In2ScN3 (No. 164) was studied in WC, where its calculated bandgap energy equals 1.18 eV.

Within HSE06@PBE, AlBAs2 (No. 115) is found to have a calculated bandgap energy of 1.31 eV.

LaAl6 (No. 221) was studied in MS2, where its calculated bandgap energy equals 0.00 eV.

half-Heusler ScNiSb (F-43m) was studied in GW (G0W0 from PBE), where its calculated bandgap energy equals 0.66 eV. Experiment gives it a band gap of 0.38 eV (Arrhenius fit of resistivity).

B2 MgPd was studied in optB88-vdW, where its calculated bandgap energy equals 0.00 eV.

fluorite-type barium fluoride (at 12 GPa) was studied in DFT-LDA, where its calculated bandgap energy equals 7.20 eV. When BaF2 (cubic fluorite, Fm-3m) at ambient pressure is measured, the band gap is 11.0 eV.

Within GW (G0W0 from PBE), quicklime (+1.6% uniaxial strain along [111]) is found to have a calculated bandgap energy of 5.92 eV. In the lab, unstrained CaO (Fm-3m) shows a band gap of 7.0 eV.

RbO3Br (R3m) (+0.5% biaxial strain in the (0001) plane) was studied in HSE06@PBE, where its calculated bandgap energy equals 5.29 eV.

aluminum arsenide (-1% uniaxial strain along [111]) was studied in GW (G0W0 from PBE), where its calculated bandgap energy equals 1.98 eV. In the lab, unstrained AlAs (zinc blende, F-43m) shows a band gap of 2.15 eV (300 K, indirect).

Within GW (G0W0 from PBE), Cu2O (Pn-3m) (at 10 GPa) is found to have a calculated bandgap energy of 0.91 eV. Experimentally, Cu2O (Pn-3m) at ambient pressure has a band gap of 2.17 eV (0 K).

Within r²SCAN, VNbC2 (No. 187) is found to have a calculated bandgap energy of 0.00 eV.

magnesia (at 9 GPa) was studied in PBE+D3(BJ), where its calculated bandgap energy equals 5.32 eV. When MgO (Fm-3m) at ambient pressure is measured, the band gap is 7.6 eV.

Within AM05, LaAl2Ge2 (No. 164) is found to have a calculated bandgap energy of 0.00 eV. When LaAl2Ge2 (P-3m1) is measured, the band gap is 0 eV (a metal, no gap).

Within GGA-PBE, HfVCSi (No. 123) (on the lattice of HfZrCSi) is found to have a calculated bandgap energy of 0.00 eV.

Within GLLB-SC, zinc-blende aluminium phosphide is found to have a calculated bandgap energy of 2.77 eV. When it is measured, the band gap is 2.45 eV (300 K, indirect absorption edge).

cubic lithium antimonide was studied in GGA-PBEsol, where its calculated bandgap energy equals 0.72 eV. In the lab, Li3Sb (Fm-3m) shows a band gap of 1.25 eV (β).

rhombohedral KNbO3 (R3m) (-0.5% uniaxial strain along [0001]) was studied in WC, where its calculated bandgap energy equals 2.11 eV.

Cu3Au-type Pt3Sn (+2% biaxial strain in the (001) plane, other dimensions held) was studied in GGA-PBE, where its calculated bandgap energy equals 0.00 eV.

Within GGA-PBEsol, Ru3Pt (No. 187) is found to have a calculated bandgap energy of 0.00 eV.

Within HSE06@PBE, T2-MgAl2C2 (at 4 GPa) is found to have a calculated bandgap energy of 2.51 eV.

cubic cadmium sulphide (No. 216) (+2% biaxial strain in the (111) plane, other dimensions held) was studied in GGA-PBEsol, where its calculated bandgap energy equals 0.84 eV. When unstrained CdS (sphalerite, F-43m) is measured, the band gap is 2.42 eV (298 K).

cesium auride (No. 221) (+2.4% biaxial strain in the (110) plane, other dimensions held) was studied in TASK, where its calculated bandgap energy equals 2.60 eV. When unstrained CsAu (CsCl type, Pm-3m) is measured, the optical gap is 2.6 eV (298 K).

ordered Mg0.5Zn0.5O (No. 123) (+1.2% biaxial strain in the (001) plane) was studied in PW91, where its calculated bandgap energy equals 1.36 eV. As measured, Mg0.5Zn0.5O (alloy) has a band gap of 4.5 eV (film, metastable solid solution).

Within DFT-LDA, Sr3NSb (No. 221) (on the lattice of Ca3NSb) is found to have a calculated bandgap energy of 0.00 eV.